DFT results

In3Sc2YSe6 in C2/m by r2SCAN → mean atomic volume 26.5 A^3/atom
BaSrWMoO8 in I-4 by PBEsol → compression modulus 66 GPa
PbIn2BaO6 in R-3 by r2SCAN → mean atomic volume 17.6 A^3/atom
B3AlN3As in Pm by r2SCAN-L → formation energy from the elements -0.58 eV per atom
SnHfSe3Te in P3m1 by rVV10 → compression modulus 33 GPa
YNi4Ga in Cmmm, on the lattice of YNi4Si by HISS → electronic density of states near the Fermi level (within about 0.2 eV) 0.266 states/eV per atom
CuTi4 in I4/mmm by SevenNet-l3i5 (machine-learned potential) → softest optical mode frequency at q = 0 (negative if unstable) 88.79 cm-1
Cu2CdSiSe2Te2 in Fmm2 by HSE06 → mean atomic volume 25.4 A^3/atom
WTaSe3Te in P3m1 by rev-vdW-DF2 → mean atomic volume 23.0 A^3/atom
Ga4NPSbAs in I-4 by PBEsol (remark: doubtful) → mean clamped-ion dielectric constant 14.06, n∞ (orientational average) 3.750
face-centered cubic Ir by r2SCAN → mean atomic volume 14.3 A^3/atom; vs observed: volume 14.15 Å³/atom (diffraction)
Zr3S5Te in P3m1 by MN12-SX → electronic density of states near the Fermi level (within about 0.2 eV) 0.105 states/eV per atom